Computed values

Y$_3$Ga$_5$O$_{12}$ in Ia$\bar{3}$d, cubic by PBE → computed band gap 3.38 eV; vs lab value: band gap = 6.6 eV (garnet, 298 K)
FeTe$_2$O$_5$Br in P2$_1$/c, monoclinic by BLYP (remark: it relaxed far from the starting structure; in its own antiferromagnetic order) → net moment 0.00 μB/atom
ZrSiO4 in I41/amd by PBE+D3 → bulk modulus 214 GPa; vs lab value: bulk modulus = 233.3 GPa (zircon, 293 K, resonant ultrasound spectroscopy)
Pb3BiV3O12 in Cc by revPBE+D3 → lattice constant a 10.811 Å, lattice constant b 15.284 Å, lattice constant c 9.355 Å, cell angle β 125.29 degrees
defect chalcopyrite ZnIn$_2$Te$_4$ by optB86b-vdW → lattice constant a 6.174 Å, lattice constant c 12.363 Å; vs lab value: a = 6.122, c = 12.24 Å (defect chalcopyrite, 298 K)
RbFeMo$_2$O$_8$ in P$\bar{3}$m1, trigonal by revPBE → spin moment of Fe 3.83 μB; vs lab value: RbFeMo2O8 (P-3): ordered moment = 3.9 μB (for Fe, 2 K, neutron diffraction)
Cs$_2$W$_3$O$_9$(TeO$_3$) in P6$_3$, hexagonal by optB88-vdW → volume 16.3 Å³/atom; vs lab value: volume = 16.03 Å³/atom (296 K, diffraction)
double perovskite Cs$_2$NaFeCl$_6$ in Fm$\bar{3}$m, cubic by PBE+U → lattice constant a 10.540 Å; vs lab value: a = 10.278 Å (30 K, neutron powder diffraction)
K$_2$CuGa$_3$Se$_6$ in C2/c, monoclinic by rVV10 → computed least direct gap 0.88 eV
weissbergite (TlSbS$_2$) in P$\bar{1}$, triclinic, cell and ions relaxed in r2SCAN+rVV10 by PBE0 → computed band gap 2.51 eV; vs lab value: band gap = 1.56 eV (300 K, indirect, reflectivity)
RbTiO(PO4) in Pna21 by BLYP → elastic constant C33 133 GPa, elastic constant C44 47.6 GPa, elastic constant C66 41.5 GPa
EuBiW$_2$O$_9$ in Pnma, orthorhombic by PBE+U → spin moment of Eu 5.99 μB
BaTi4O9 in Pmmn by HSEsol → lattice constant a 3.749 Å, lattice constant b 14.431 Å, lattice constant c 6.250 Å; vs lab value: a = 3.797, b = 14.532, c = 6.294 Å (X-ray powder diffraction, on the paper's own axes)
cubic BaTiO3 in Pm-3m by rev-vdW-DF2 → lattice constant a 3.996 Å; vs lab value: a = 4.012 Å (cubic perovskite, cubic phase, stable above 393 K)
NaCl-type YbTe by PET-OMat, harmonic, on a structure that the potential relaxed and DFT didn't → TO phonon at Γ 146 cm⁻¹; vs lab value: zone-centre TO phonon = 98 cm⁻¹ (IR)
hexagonal perovskite Ba$_5$Nb$_4$O$_{15}$ by optB86b-vdW → energy of formation -3.16 eV/atom
half-Heusler HoNiSb by BEEF-vdW → lattice constant a 6.363 Å; vs lab value: a = 6.262 Å (powder)
CdMoTeO$_6$ in P$\bar{4}$2$_1$m, tetragonal by BEEF-vdW → computed band gap 3.28 eV; vs lab value: band gap = 3.59 eV (tetragonal)
MnP-type PdGe by optB86b-vdW → volume 16.2 Å³/atom; vs lab value: volume = 15.75 Å³/atom (diffraction)
Pb in Fm-3m by OFR2 → elastic constant C33 57.5 GPa, elastic constant C44 18.9 GPa, elastic constant C66 18.9 GPa; vs lab value: C44 = 15 GPa (single crystal, 298 K)
FeSi-type OsSi by PBEsol → computed band gap 0.50 eV; vs lab value: band gap = 0.34 eV (direct)
BiTeI in P3m1 by revTPSS → energy of formation -0.38 eV/atom; vs lab value: formation enthalpy = -82.58 kJ/mol (298 K, EMF data of Aliev and Babanly 2008)
Cs$_2$CdGe$_3$Se$_8$ in P2$_1$2$_1$2$_1$, orthorhombic by r²SCANh → lattice constant a 7.790 Å, lattice constant b 13.219 Å, lattice constant c 17.928 Å; vs lab value: a = 7.705, b = 12.682, c = 17.821 Å (293 K, diffraction, on the paper's own axes)
CaAl$_2$Si$_2$O$_7$(OH)$_2$·H$_2$O in Cmcm, orthorhombic by vdW-DF2 → volume 9.4 Å³/atom; vs lab value: volume = 8.88 Å³/atom (295 K, diffraction)